First-principles data

Within PBE+D3(BJ), ReMoS₄ (space group Pm) (uniaxial strain ε = -0.5% along [100]) is found to have a DOS near EF (about ±0.2 eV) of 0.467 states/eV per atom, an E_strain of 0.227 meV/atom and a uniaxial normal stress (compression negative) of -0.729 GPa. Within SevenNet-l3i5 (machine-learned potential), CdGeN₂ (space group P3m1) is found to have a K0 of 123 GPa. BiSbS₃ (space group C2) was studied in HSE06, where its calculated minimum vertical band gap equals 2.261 eV. Within LAK, HfY₂SiO₇ (space group Cm) (remark: doubtful) is found to have a hole eff. mass (directional harmonic avg.) of 1.750 m_0. AuPd₃Eu₂Si₄ (space group P4̄m2) was studied in PBE+U, where its unit-cell edge length a equals 4.302 Å and its lattice constant c equals 10.10 Å. Within PBE+U, KMnSiO4 (space group P1) is found to have a volume per atom of 15.5 Å^3/atom. Within r²SCAN, PtIr (space group Pm3̄m) (lattice parameters set to CoPt values) is found to have a DOS near EF (about ±0.2 eV) of 1.193 states/eV per atom. SnGe (space group I-4m2) (+1.6% biaxial strain in the (001) plane) was studied in r²SCAN, where its volume per atom equals 29.4 Å^3/atom. Within GGA-PBEsol, ZnSO₄ (space group F4̄3m) (P = 3 GPa) is found to have a minimum optical phonon frequency ω_min at the Γ point (imaginary modes negative) of -150.6 cm⁻¹. ilmenite-type NbLiO₃ ((101̄0)-plane biaxial strain: -1.2%) was studied in GGA-PBEsol, where its volume per atom equals 10.8 Å^3/atom. In experiments on unstrained NbLiO3 (R-3), the volume is 11.26 Å³/atom (diffraction). Within GGA-PBEsol, VTi₂WS₈ (space group Cmm2) ((001)-plane biaxial strain: +2.4%) is found to have a DOS near EF (about ±0.4 eV) of 0.588 states/eV per atom, an E_strain of 12.93 meV/atom and a mean biaxial stress (tension positive) of 4.682 GPa. Mo₄WZrN₆ (space group P3m1) was studied in vdW-DF-cx (remark: doubtful: it includes the strain energy of another functional's geometry), where its formation energy per atom equals -0.97 eV atom⁻¹. Within GGA-PBE, VTiHf₂N₄ (space group P2/m) ((001)-plane biaxial strain: -0.8%) is found to have a DOS near EF (about ±0.4 eV) of 0.367 states/eV per atom, a maximum local spin moment of 1.146 μB, an E_strain of 2.061 meV/atom and a mean biaxial stress (tension positive) of -4.006 GPa. Within GGA-PBE, Ga₃InTe₂Se₂ (space group P3m1) is found to have a calculated band-gap energy of 0.00 eV. Al₄Ni₃Co (space group P4/mmm) was studied in GGA-PBEsol, where its DOS near EF (about ±0.2 eV) equals 0.616 states/eV per atom. TlAgSe₂ (space group P3m1) was studied in MACE-MPA-0 (machine-learned potential), where its minimum optical phonon frequency ω_min at the Γ point (imaginary modes negative) equals 23.16 cm⁻¹.